[SevenNet-l3i5+D3(BJ) (machine-learned potential)] MgCdZnSe3 [R3m]: lowest optical phonon at the zone centre (negative if imaginary) = 29.95 cm⁻¹
[DFT (PBEsol)] ordered SrHg₂Al₀.₅In₀.₅Si [C2, #5]: lowest optical phonon at the zone centre (negative if imaginary) = 28.55 cm⁻¹
[r2SCAN meta-GGA] beta-cristobalite SiO₂ [I4̄2d, #122], +2% [110] uniaxial strain: lowest optical phonon at the zone centre (negative if imaginary) = 123.4 cm⁻¹, mean lattice thermal conductivity at 300 K = 9.295 W/(m K), lattice thermal conductivity across the c axis at 300 K = 9.570 W/(m K), lattice thermal conductivity along the c axis at 300 K = 8.744 W/(m K), mean lattice thermal conductivity at 300 K with a single isotope of each element = 9.310 W/(m K) [measured: unstrained SiO2 (amorphous, fused silica): thermal conductivity = 1.4 W/(m K) (bulk); unstrained SiO2 (α-quartz, P3121): thermal conductivity = 7.5 W/(m K) (in the basal plane, 250 K), thermal conductivity = 12.1 W/(m K) (single crystal, along c)]
[DFT (PBEsol)] L12 Pt₃Fe, +1.5% [110] uniaxial strain (remark: not the ground state): lowest optical phonon at the zone centre (negative if imaginary) = 101.3 cm⁻¹
[r2SCAN meta-GGA] Zn₂ScY [Fm3̄m, #225]: lowest optical phonon at the zone centre (negative if imaginary) = 111.0 cm⁻¹, electron-phonon coupling constant λ = 0.433, electrons' mean free path at 300 K = 3.736 nm
[r2SCAN+rVV10] Pb₃ZnO₄ [Pmm2, #25], in the unit cell of ZnSn₃O₄: lowest optical phonon at the zone centre (negative if imaginary) = 58.17 cm⁻¹
[HSE06 hybrid DFT] PbCsCO₃F [P6̄m2, #187] (remark: doubtful): lowest optical phonon at the zone centre (negative if imaginary) = -112.7 cm⁻¹
[DFT (PBEsol)] Ni₂Ir₂V [C2/m, #12]: lowest optical phonon at the zone centre (negative if imaginary) = 119.7 cm⁻¹
[MACE-MPA-0 (machine-learned potential)] AuPtTi₂ [Cmmm, #65]: lowest optical phonon at the zone centre (negative if imaginary) = 70.66 cm⁻¹
[PET-OMAD-S (machine-learned potential)] HfSn₂SiO₈ [Cmmm, #65]: lowest optical phonon at the zone centre (negative if imaginary) = 39.73 cm⁻¹
[SOGGA] NbAlPb₂O₆ [Fm3̄m, #225]: lowest optical phonon at the zone centre (negative if imaginary) = 32.11 cm⁻¹, mean electronic relative permittivity = 6.945, long-wavelength refractive index (mean over directions) = 2.635, birefringence (extraordinary less ordinary index) = 0.000
[r2SCAN meta-GGA] tetragonal zircon BiVO4 [I41/amd]: lowest optical phonon at the zone centre (negative if imaginary) = 68.20 cm⁻¹, mean lattice thermal conductivity at 300 K = 2.234 W/(m K), lattice thermal conductivity across the c axis at 300 K = 1.887 W/(m K), lattice thermal conductivity along the c axis at 300 K = 2.929 W/(m K), mean lattice thermal conductivity at 300 K with a single isotope of each element = 2.235 W/(m K) [measured: BiVO4 (C2/c): thermal conductivity = 1.74 W/(m K) (polycrystal, 96% dense, 295 K, laser flash diffusivity with DSC heat capacity)]
[HSE06 hybrid DFT] Ta2Co [I4/mcm], -2% biaxial strain in the (110) plane: lowest optical phonon at the zone centre (negative if imaginary) = 65.53 cm⁻¹
[HSE06 hybrid DFT] NaAg2GaCl6 [R3]: lowest optical phonon at the zone centre (negative if imaginary) = 22.15 cm⁻¹
[AM05] MoMgSrBaO₆ [F4̄3m, #216]: lowest optical phonon at the zone centre (negative if imaginary) = -56.72 cm⁻¹, mean electronic relative permittivity = 4.862, long-wavelength refractive index (mean over directions) = 2.205, birefringence (extraordinary less ordinary index) = 0.000
[PET-OMat-S (machine-learned potential)] InPtRhSc [I4̄m2, #119]: lowest optical phonon at the zone centre (negative if imaginary) = 112.5 cm⁻¹
[HISS] SnLa₂MgO₆ [R3̄, #148], +0.8% [0001] uniaxial strain: lowest optical phonon at the zone centre (negative if imaginary) = -49.08 cm⁻¹
[DFT (PBEsol)] NbLuO₄ [P4/nbm, #125]: lowest optical phonon at the zone centre (negative if imaginary) = 83.65 cm⁻¹, mean electronic relative permittivity = 5.198, long-wavelength refractive index (mean over directions) = 2.280, birefringence (extraordinary less ordinary index) = 0.060
[DFT (PBEsol)] Hf2Si3C5 [I-4m2]: lowest optical phonon at the zone centre (negative if imaginary) = 53.38 cm⁻¹
[r2SCAN meta-GGA] B4PAsSb2 [R3m], +1% uniaxial strain along [11-20], other dimensions held: lowest optical phonon at the zone centre (negative if imaginary) = 82.41 cm⁻¹
[rVV10] InSbGeS₄ [R3m, #160]: lowest optical phonon at the zone centre (negative if imaginary) = -40.07 cm⁻¹
[PBEsol+D3(BJ)] AlCs₂Br₅ [P4/mmm, #123]: lowest optical phonon at the zone centre (negative if imaginary) = 46.87 cm⁻¹
[r2SCAN meta-GGA] ordered MgS₀.₂₅Se₀.₅Te₀.₂₅ [P4̄m2, #115], -1.6% [110] uniaxial strain: lowest optical phonon at the zone centre (negative if imaginary) = 53.19 cm⁻¹, mean electronic relative permittivity = 4.376, long-wavelength refractive index (mean over directions) = 2.092
[DFT (PBEsol)] AgSeO₄ [P1̄, #2]: lowest optical phonon at the zone centre (negative if imaginary) = 61.01 cm⁻¹